## C$_{3}$Mo$_{4}$Si in Pmm2
TPSS results
formation energy: -0.01 eV per atom

## La3Al2 in Immm
LAK results
remark: doubtful: it includes the strain energy of another functional's geometry
formation energy: -0.39 eV per atom

## Mo3Al in Cmcm
SevenNet-l3i5 (machine-learned potential) results
formation energy: -0.10 eV per atom

## famatinite-type As$_{4}$GaIn$_{3}$
PET-OMat-S (machine-learned potential) results
formation energy: -0.25 eV per atom

## F$_{6}$PbPt in R$\bar{3}$
r2SCAN+rVV10 results
formation energy: -1.98 eV per atom

## Ca$_{2}$Ge$_{3}$Ru$_{4}$SiSr$_{2}$ in I4mm
optB88-vdW results
remark: doubtful: it includes the strain energy of another functional's geometry
formation energy: -0.55 eV per atom

## Hg$_{5}$SSe$_{4}$ in I$\bar{4}$
vdW-DF-cx results
remark: doubtful: it includes the strain energy of another functional's geometry
formation energy: -0.26 eV per atom

## AlAs$_{4}$GaIn$_{2}$ in P$\bar{4}$m2
r2SCAN+rVV10 results
remark: doubtful: it includes the strain energy of another functional's geometry
formation energy: -0.42 eV per atom

## potassium hexafluorotantalate in Fm$\bar{3}$m
PET-MAD-S 1.6 (machine-learned potential) results
formation energy: -3.52 eV per atom

## IrNb$_{3}$Ni$_{2}$ in P4/mmm
PET-OMat-S (machine-learned potential) results
formation energy: -0.24 eV per atom

## manganese ditelluride in P6$_{3}$/mmc
r2SCAN+rVV10 results
remark: not the ground state
formation energy: -0.33 eV per atom
observed: MnTe2 (Pa-3): formation enthalpy -124.7 kJ/mol (powder, 298 K, EMF with liquid electrolyte)

## GeHgRb$_{2}$Se$_{4}$ in I$\bar{4}$2m
optB88-vdW results
remark: doubtful: it includes the strain energy of another functional's geometry
formation energy: -0.72 eV per atom

## Cd$_{2}$Hg$_{2}$SSe$_{2}$Te in C2
PBEsol results
formation energy: -0.35 eV per atom

## CdAlSbSe in R3m
r²SCAN results
formation energy: -0.54 eV per atom

## Pb2GeSiS8 in C2/m
r2SCAN+rVV10 results
formation energy: -0.17 eV per atom

## LiBSnO4 in I-4
LAK results
remark: doubtful: it includes the strain energy of another functional's geometry
formation energy: -2.20 eV per atom

## Sr3InO in Pm-3m
HSE06 results
formation energy: -1.35 eV per atom

## CsH$_{2}$RbTe$_{2}$ in Pm
r2SCAN+SOC results
formation energy: -0.66 eV per atom

## LaPdYZn in F$\bar{4}$3m
HSE06 results
formation energy: -0.62 eV per atom

## RbTaSI$_{4}$ in C2, No. 5
LDA results
formation energy: -1.17 eV per atom

## C$_{2}$NbSe$_{4}$Ta$_{3}$ in Cm
HSE06+D3(BJ) results
formation energy: -0.95 eV per atom

## AlLaSi in I4$_{1}$md
optB88-vdW results
remark: doubtful: it includes the strain energy of another functional's geometry
formation energy: -0.69 eV per atom

## Cr2GaC in C2/m
r²SCAN results
formation energy: -0.07 eV per atom

## WMoPtAl9 in P312
MACE-MPA-0 (machine-learned potential) results
formation energy: -0.29 eV per atom

## BiCsKScTe$_{4}$ in P2/m
r²SCAN results
formation energy: -1.10 eV per atom

## AuPAs in P3m1
LDA results
formation energy: 0.06 eV per atom

## Zr3Pt4As4 in I-42m
PET-OMAD-S (machine-learned potential) results
formation energy: -0.78 eV per atom

## GeO$_{4}$Si in Pnc2
rMS-RPBEl results
formation energy: -1.91 eV per atom

## Ga$_{2}$Mn in P4/mmm
PBEsol results
formation energy: -0.19 eV per atom

## LiBaBi in P4/nmm
SevenNet-l3i5 (machine-learned potential) results
formation energy: -0.86 eV per atom

## As$_{4}$BeMgSn$_{2}$ in I$\bar{4}$2m
r²SCAN results
formation energy: -0.32 eV per atom

## BaCdPdSc in R3m
HSE06 results
formation energy: -0.43 eV per atom